Simulation summary

Within MACE-MPA-0 (machine-learned potential), La₃C₂ in #164 is found to have a C44 of 5.28 GPa and a VRH Poisson's ratio of 0.352. LuHfNO₂ in #24 was studied in DFT-HSE06, where its calculated Eg^dir equals 4.242 eV. Within DFT-r2SCAN, Au₂AgGa in #139 (on the lattice of Pt2AgGa) is found to have a mean density of states in a window of roughly ±0.2 eV centred on EF of 0.284 states/eV per atom. Within DFT-PBEsol, SrAgAsO4 in Cmcm (on the lattice of CaAgAsO4) is found to have a minimum optical phonon frequency ω_min at the Γ point (imaginary modes negative) of -70.33 cm-1. ZrSe2Br2 in C2/m was studied in HSE06+D3, where its a equals 6.784 angstrom, its lattice parameter b equals 12.43 angstrom, its c-axis lattice parameter equals 7.223 angstrom, its ρ_calc equals 4.781 g/cm³, its average nearest-neighbor distance equals 2.553 angstrom and its angle β between the conventional lattice vectors a and c equals 111.1 °. Hf₄N₂AsSb in #187 was studied in mBEEF, where its cell volume per atom equals 15.5 Å^3/atom. sphalerite ZnSe (+2.25% uniaxial strain along [110], other dimensions held) was studied in DFT-PBEsol (remark: doubtful), where its direction-averaged optical dielectric constant equals 7.515 and its isotropically averaged refractive index n(λ → ∞) equals 2.741. Experiment gives unstrained ZnSe (F-43m) an electronic permittivity of 5.7 and a refractive index of 2.4 (mean value). Sr₂IrCd in #8 (+0.75% biaxial strain in the (001) plane) was studied in MACE-MPA-0 (machine-learned potential), where its cell volume per atom equals 36.8 Å^3/atom. Within DFT-HSE06, HfPd in Pmma is found to have an E_form of -0.73 eV atom⁻¹. Measurements on HfPd (Cmcm) find a formation enthalpy of -134.8 kJ/mol (high-temperature mixing calorimetry at 1400 K). Within WC, AuCuAl in Ama2 is found to have a mean density of states in a window of roughly ±0.2 eV centred on EF of 0.268 states/eV per atom. AgCoP in #216 was studied in DFT-PBEsol, where its mean density of states in a window of roughly ±0.2 eV centred on EF equals 0.943 states/eV per atom, its Fermi-surface average of vF equals 3.916 10⁵ m/s, its spin polarization near EF equals -3.70 %, its Hill shear modulus equals 27.73 GPa, its aggregate Young's modulus Y (VRH) equals 78.38 GPa and its C11 equals 201.8 GPa. Within DFT-HSE06, Cu₃In in #221 (remark: doubtful: it includes the strain energy of another functional's geometry) is found to have an E_form of -0.03 eV atom⁻¹. Within DFT-PBEsol, HgLaScCd in #216 is found to have a K0 of 64 GPa. Sn₂Si₇C in #160 was studied in OFR2, where its mean density of states in a window of roughly ±0.2 eV centred on EF equals 0.098 states/eV per atom. Ge₇Sn₃ in #44 was studied in DFT-PBEsol, where its minimum optical phonon frequency ω_min at the Γ point (imaginary modes negative) equals 43.69 cm-1. MnSiO3 in R-3 (-0.8% biaxial strain in the (0001) plane) was studied in DFT-HSE06, where its minimum optical phonon frequency ω_min at the Γ point (imaginary modes negative) equals 176.9 cm-1. 2H-MoTe2 in P63/mmc was studied in r2SCAN+rVV10, where its a equals 3.546 angstrom, its c-axis lattice parameter equals 14.20 angstrom, its ρ_calc equals 7.539 g/cm³, its average nearest-neighbor distance equals 2.724 angstrom, its shortest Te–X distance (X in the first shell) equals 2.724 angstrom and its largest Te–ligand distance in the first coordination shell equals 2.724 angstrom. Experimentally, it has a = 3.522 Å (2H (α)) and a density of 7.7 g/cm³. Ru₂W₃CN₄ in #156 was studied in DFT-PBEsol, where its cell volume per atom equals 10.2 Å^3/atom. GaSnSb in #164 (-1.5% uniaxial strain along [1-100]) was studied in DFT-r2SCAN, where its minimum optical phonon frequency ω_min at the Γ point (imaginary modes negative) equals 31.84 cm-1. rock-salt ZrC was studied in CHGNet 0.3.0 (machine-learned potential), where its cell volume per atom equals 13.1 Å^3/atom. Measurements on it find a volume of 12.98 Å³/atom (298 K, diffraction). SiGe₄C in #156 was studied in PET-MAD-S 1.6 (machine-learned potential) (remark: without LO-TO splitting), where its highest-frequency Γ mode without LO–TO splitting equals 639 cm-1. Within DFT-PBEsol, Ta₄Nb₄MnFe in #65 (+0.8% uniaxial strain along [010]) (remark: without LO-TO splitting) is found to have a highest-frequency Γ mode without LO–TO splitting of 252 cm-1. Within PET-OMat-S (machine-learned potential), TaMo₅Pt₂ in #115 is found to have a C44 of 51.95 GPa, a VRH Poisson's ratio of 0.358, a longitudinal sound speed in the polycrystalline material of 4.993 km s⁻¹, a transverse wave speed cT in a polycrystalline solid of 2.350 km s⁻¹ and a Debye characteristic temperature from elastic data of 312.6 K. Within DFT-r2SCAN, ZnHgS2 in Pmn21 is found to have an E_form of -0.54 eV atom⁻¹.